First-principles data

When ScBiSb2 in R-3m is calculated with r2SCAN+rVV10, the volume is 29 Å³ per atom.
We ran PBE on trigonal InCdRh3Lu in P3m1 and found that its volume is 17 Å³ per atom.
When SrYPt2Sb2 in P-3m1 is calculated with PBEsol, the volume is 24 Å³ per atom.
When tetragonal Cu2ScSi2 in I4/mmm is calculated with r2SCAN+rVV10, the volume is 14 Å³ per atom.
When tetragonal Ru2KB2 in I4/mmm is calculated with r²SCAN, the volume is 18 Å³ per atom.
We ran r²SCAN on cubic Rb2SiF6 (rubidium fluorosilicate) in Fm-3m and found that its volume is 16 Å³ per atom.
We ran r²SCAN on trigonal K3ICl4 in P-3m1 and found that its volume is 35 Å³ per atom.
We ran r2SCAN+rVV10 on monoclinic ordered BiI0.5Cl0.5 in C2/m and found that its volume is 35 Å³ per atom.
We ran r²SCAN on hexagonal PdLi3HF2 in P-6m2 and found that its volume is 10 Å³ per atom.
We ran r²SCAN on CuPSe in Cmc21 and found that its volume is 19 Å³ per atom.
In the lab, AsPO4 (Pnma) shows a volume of 12.71 Å³/atom (diffraction). We ran HSE06 on monoclinic AsPO4 in Cc and found that its volume is 14 Å³ per atom.
When orthorhombic HgCaLi in Imm2 is calculated with PBEsol, the volume is 24 Å³ per atom.
When CsAu (Pm-3m) is measured, the volume is 38.60 Å³/atom (293 K, diffraction). We ran r2SCAN+rVV10 on orthorhombic CsAu (cesium auride) in Cmcm and found that its volume is 38 Å³ per atom.
When orthorhombic TaCO4 in Cmmm is calculated with r2SCAN+rVV10, the volume is 15 Å³ per atom.
When tetragonal AlMg2Li4Si in P-4m2 is calculated with r²SCAN, the volume is 17 Å³ per atom.
When monoclinic AgTlRb2Br6 in P21/c is calculated with r2SCAN+rVV10, the volume is 32 Å³ per atom.
When BiScB2S6 in R-3 is calculated with r2SCAN+rVV10, the volume is 21 Å³ per atom.
When SrPt3AlSi in P-6m2 is calculated with PBE, the volume is 18 Å³ per atom.
When triclinic VO2F (vanadium dioxyfluoride) in P1 is calculated with r²SCAN, the volume is 12 Å³ per atom.
When rhombohedral SnMgK2I6 in R3 is calculated with r2SCAN+rVV10, the volume is 42 Å³ per atom.
Experimentally, Y2Ti2O7 (Fd-3m) has a volume of 11.70 Å³/atom (293 K, diffraction). When monoclinic Y2Ti2O7 (yttrium dititanate) in P21 is calculated with PBE0, the volume is 12 Å³ per atom.
When trigonal Bi4Pd3Rb in P-3m1 is calculated with r²SCAN, the volume is 28 Å³ per atom.
We ran r²SCAN on BaCu7Tl3P16 in P-43n and found that its volume is 18 Å³ per atom.
When Ti2O in R-3m is calculated with r²SCAN, the volume is 12 Å³ per atom.
We ran r2SCAN+rVV10 on rhombohedral ordered BaMg1.5Cd0.5 in R-3m and found that its volume is 32 Å³ per atom.
When Tc2MnSi in Fm-3m is calculated with r²SCAN, the volume is 13 Å³ per atom.
When HfZr3OBr4 in R3m is calculated with r2SCAN+rVV10, the volume is 23 Å³ per atom.
When monoclinic Al3Co2Na5O10 in C2/m is calculated with r2SCAN+rVV10, the volume is 9 Å³ per atom.
When tetragonal TlLiI2 in I4/mcm is calculated with r2SCAN+rVV10, the volume is 33 Å³ per atom.
When orthorhombic CdRbSbTe3 in Cmc21 is calculated with r2SCAN+rVV10, the volume is 35 Å³ per atom.
We ran r²SCAN on orthorhombic PdMgLi2O3 in Pmmn and found that its volume is 10 Å³ per atom.
When tetragonal Ir2LaB2 in I4/mmm is calculated with PBEsol, the volume is 15 Å³ per atom.